Calculated properties

formula & space group & experimental value & theory & remark & ΔEf [eV per atom] \\
\hline
Pb5Bi2OSe & P4/mmm & - & LDA & doubtful: it includes the strain energy of another functional's geometry & -0.25 \\
W2Ru6SiGe3 & I4mm & - & MACE-MPA-0 (machine-learned potential) & - & -0.23 \\
Ra2Sr2SiGe & P-4m2 & - & HSE06 & - & -0.33 \\
Hf2W2N3 & Imm2 & - & MACE-MPA-0 (machine-learned potential) & - & -0.88 \\
Fe5MnPd4 & Cmmm & - & MACE-MPA-0 (machine-learned potential) & - & 0.00 \\
TaWMo2S8 & Cm & - & LDA & doubtful: it includes the strain energy of another functional's geometry & -1.28 \\
In4GaP2As3 & Cm & - & r2SCAN & - & -0.38 \\
Zn2Hg2S3Te & Pmmm & - & PBEsol & - & -0.14 \\
VCu3 & Pm-3m & - & r2SCAN & - & 0.17 \\
Cs2PbBr4 & C2/m & - & PBEsol & - & -1.57 \\
SnGe5SeTe5 & Pm & - & r2SCAN & - & -0.08 \\
ZnScPdNi & F-43m & - & RPA@r²SCAN & doubtful: it includes the strain energy of another functional's geometry & -0.58 \\
Zr3ZnP & Cmcm & - & PBEsol & - & -0.71 \\
RbCuScF6 & P312 & - & PBEsol & - & -2.86 \\
Cd5ZnS5Se & Cm & - & r2SCAN & - & -0.80 \\
TiSnTaSe6 & P3m1 & - & r²SCAN+rVV10 & - & -0.85 \\
HgGeS & Cmcm & - & AM05 & doubtful: it includes the strain energy of another functional's geometry & -0.09 \\
C23H11F5O2S2 & P-1 & - & LDA & doubtful: it includes the strain energy of another functional's geometry & -0.27 \\
Mg2Ti4CN & P-3m1 & - & PET-OMAD-S (machine-learned potential) & - & -0.80 \\
Cu8Ru & I4/mmm & - & HSE06 & - & 0.16 \\
PuRhAl & P-62m & - & r2SCAN & not the ground state & -0.82 \\
KInS2 & C2 & - & SCAN & doubtful: it includes the strain energy of another functional's geometry & -1.05 \\
NbPdNi2Si4 & Pm & - & r2SCAN & doubtful: it includes the strain energy of another functional's geometry & -0.40 \\
VCrP & P-31m & - & LDA & doubtful: it includes the strain energy of another functional's geometry & -0.26 \\
In4Ga3P6Sb & R3m & - & r²SCAN+rVV10 & - & -0.33 \\
SrRuFeP2 & I-4m2 & - & PET-OMat-S (machine-learned potential) & - & -0.85 \\
Cu2InMnSe4 & I-42m & - & AM05 & doubtful: it includes the strain energy of another functional's geometry & -0.32 \\
Cu2ZnSnS4 & Pmn21 & Cu2ZnSnS4 (I-4): formation enthalpy -468 kJ/mol (at 298 K, by reaction calorimetry from simple sulphides) & HSE06 & - & -0.57 \\
Zr2HgAl & Cmmm & - & PET-OMat-S (machine-learned potential) & - & -0.29 \\
TlInF2 & Amm2 & - & LDA & - & -1.73 \\
CoNiInSb & Pmn21 & - & PBEsol & - & -0.10 \\
TiGeSi2O8 & Pm & - & MACE-MPA-0 (machine-learned potential) & - & -2.60 \\